Computed values

formula  symmetry  system  theory  remark  result  measured
Sr2SiF8  C2/m  +3% uniaxial strain along [001], other dimensions held  SevenNet-l3i5 (machine-learned potential)  -  ΔE vs. the undeformed cell 4.769 meV per atom; uniaxial stress (tension positive) 3.271 GPa  -
triclinic NbIO4F2  P1  -  r²SCAN+D3(BJ)  -  volume 15 A^3/atom  -
WN  Pm-3m  +1% biaxial strain in the (001) plane  DFT (PBEsol)  -  density of states within about 0.2 eV of the Fermi energy 0.293 states/eV per atom; ħω_p (directional average) 5.496 eV; unscreened plasma energy in the basal plane 5.500 eV; ω_p ∥ c 5.489 eV; ρ_0λ averaged over transport directions 11.22 10⁻¹⁶ Ω m²; ρλ figure of merit for basal-plane transport 11.23 10⁻¹⁶ Ω m²  -
monoclinic Mg2Ta2O7  C2/m  -  MACE-MPA-0 (machine-learned potential)  without LO-TO splitting  highest Γ-point phonon frequency 894 cm-1  -
trigonal AuPd  P3m1  -  vdW-DF3-opt2  -  volume 16 A^3/atom  -
Be5Pt  F-43m  -  HSE12  -  theoretical lowest direct bandgap 1.198 eV  -
orthorhombic Mo3AlGa2Sb3  Fmm2  -  HISS  -  volume 17 A^3/atom  -
tetragonal Mg3Rh4Al  P4/mmm  -  DFT (PBEsol)  -  lowest optical-branch frequency at the BZ center (negative for an imaginary mode) 89.82 cm-1; 300 K lattice-scattering resistivity in the basal plane 4.984 μΩ·cm; phonon-limited electrical resistivity ρ_c at 300 K 6.721 μΩ·cm; λ 0.196; mean free path of electrons at 300 K 18.78 nm  -
hexagonal SrAl2P2  P63/mmc  -  r2SCAN meta-GGA  -  conduction-band effective mass 0.41 m_0  -
SrMnSn  P4/nmm  -  HSE06 hybrid DFT  not the ground state  volume 29 A^3/atom  volume 27.89 Å³/atom (diffraction)
Ti3S5Se  R3  -  r²SCAN+D3(BJ)-ATM+SOC  -  formation energy from the elements -1.5 eV atom⁻¹  -
TaCo  Pm-3m  -  DFT (PBEsol)  not the ground state  volume 14 A^3/atom  -
monoclinic Pb2HgSeS2  C2/c  -  CAM-B3LYP  -  theoretical bandgap 2.8 eV  -
LaSF  R-3m  -  r2SCAN meta-GGA  -  formation energy from the elements -3.4 eV atom⁻¹  -
tetragonal Pb4MgTeSe4  I4/m  -  GFN1-xTB (tight binding)  -  lowest optical-branch frequency at the BZ center (negative for an imaginary mode) 30.24 cm-1  -
BaTa2O6  P-31m  -  DFT (PBEsol)  -  elastic stiffness coefficient c13 51.26 GPa; elastic stiffness coefficient c33 93.65 GPa; elastic stiffness coefficient c44 30.48 GPa; Voigt-Reuss-Hill Poisson ratio ν_VRH 0.324; longitudinal sound speed in the polycrystalline material 4.530 km s⁻¹; isotropic aggregate V_S 2.310 km s⁻¹  -
tetragonal InGa2Al  P4/mmm  -  r2SCAN meta-GGA  -  volume 19 A^3/atom  -
tetragonal PbGe9  I-4m2  -  HSE06 hybrid DFT  -  formation energy from the elements 0.1 eV atom⁻¹  -
monoclinic TaVGa2  Pm  -  optPBE-vdW  -  density of states within about 0.4 eV of the Fermi energy 0.475 states/eV per atom  -
trigonal Y2HfP3  P-3m1  -  HSE06 hybrid DFT  -  formation energy from the elements -1.7 eV atom⁻¹  -
Ca2CdAs2  Cmc21  -  r2SCAN meta-GGA  -  orientationally averaged electronic relative permittivity ε_r,∞ 9.179; isotropically averaged refractive index n(λ → ∞) 3.030  -
hexagonal RbAgTe  P63/mmc  -  SCAN  -  theoretical bandgap 0.7 eV  -
rhombohedral LiNa2BiBr6  R3  -  PBEsol+D3(BJ)  -  conduction-band effective mass 0.98 m_0  -
orthorhombic tridymite (SiO2)  C2221  -  HSE06 hybrid DFT  -  theoretical lowest direct bandgap 7.407 eV  SiO2 (P42/mnm): optical gap 8.75 eV (single crystal, 290 K, optical absorption threshold)